Calculated properties

WMnPt₂ [#123] by r2SCAN → imaginary part of the interband dielectric function at 0.5 eV 55, imaginary part of the interband dielectric function at 0.75 eV 54, imaginary part of the interband dielectric function at 1 eV 44, imaginary part of the interband dielectric function at 1.25 eV 38, imaginary part of the interband dielectric function at 1.5 eV 38, imaginary part of the interband dielectric function at 2 eV 28
LaAgAl [#189] by r2SCAN → hyperbolic window width 0.00 eV, mean imaginary dielectric constant ε₂ due to interband transitions at wavelengths of 800 to 2500 nm 39
C₁₆H₁₈ClN₃O [#2] by r2SCAN+rVV10 shifted to the HSE06 gap → principal refractive index at 589 nm (44° from b) 1.56, 589 nm refractive index along an indicatrix axis inclined at 35° to a 1.92, refractive index at 589 nm at 15° to the c axis 2.17
C10H4I2 [P21/c] by r2SCAN+rVV10 shifted to the HSE06 gap → refractive index nearly perpendicular to (100) at a wavelength of 589 nm 1.76, nb(589 nm) 2.24, refractive index at 589 nm at 3° to the c axis 2.50
CsBiVCl₆ [#149] by r2SCAN+U+rVV10 → shortest V–Cl bond length 2.51 Å, shortest Bi–Cl bond length 2.72 Å, shortest Cs–Cl bond length 3.43 Å
Zr₂Nb₂Ru [#139] by r2SCAN → product of resistivity and electron mean free path along the least favourable axis 28.7 ×10⁻¹⁶ Ω m²
K₂NaRhCl₆ [#164] by r2SCAN+rVV10 → calculated smallest direct band-gap energy Eg,dir 2.10 eV
LaYPdAu [#38] by r2SCAN → heat of formation -0.9 eV atom⁻¹
CaRhCuGe₂ [#119] by r2SCAN → average volume of calcium atoms by Bader partitioning 13.5 Å³, average volume of rhodium atoms by Bader partitioning 20.5 Å³, average volume of copper atoms by Bader partitioning 14.5 Å³, average volume of germanium atoms by Bader partitioning 19.8 Å³
InBr (indium(I) bromide) [#63] by r2SCAN+rVV10 → atomic volume 31 A^3/atom [lab value: volume 32.67 Å³/atom (diffraction)]
RuCu₂Zn₅ [#139] by r2SCAN → position of the reflectivity dip 520 nm, R at the reflectance dip 46 %
Cs2HgS2 [Pbam] by r2SCAN+rVV10 → S NQCC (absolute value) 26.6 MHz, highest NQR transition frequency for S 13.3 MHz
Sr₂RhZn₃Sn₄ [#115] by r2SCAN → strontium 4d density of states at the Fermi energy per eV per strontium atom 0.41, rhodium 4d density of states at the Fermi energy per eV per rhodium atom 0.97, zinc 3d density of states at the Fermi energy per eV per zinc atom 0.012, tin 5s density of states at the Fermi energy per eV per tin atom 0.068, tin 5p density of states at the Fermi energy per eV per tin atom 0.45
Ba₂Ir₃PtSb₄ [#115] by r2SCAN → Ba 5p PDOS per atom integrated over occupied states 6.0, occupied Ba 5p band center relative to the Fermi level -13.26 eV, Ir 5d PDOS per atom integrated over occupied states 8.3, occupied Ir 5d band center relative to the Fermi level -2.48 eV, Pt 5d PDOS per atom integrated over occupied states 9.2, occupied Pt 5d band center relative to the Fermi level -3.37 eV
Hf₃Zn₂Ga₄ [#12] by r2SCAN → imaginary part of the interband dielectric function at 0.5 eV 71, imaginary part of the interband dielectric function at 0.75 eV 31, imaginary part of the interband dielectric function at 1 eV 23, imaginary part of the interband dielectric function at 1.25 eV 23, imaginary part of the interband dielectric function at 1.5 eV 22, imaginary part of the interband dielectric function at 2 eV 20
Nb₄C₃As [#194] by r2SCAN → CIELAB lightness L* 82, a* coordinate in CIELAB color space 0.00, b* (CIELAB color) 5, metric chroma C*ab 5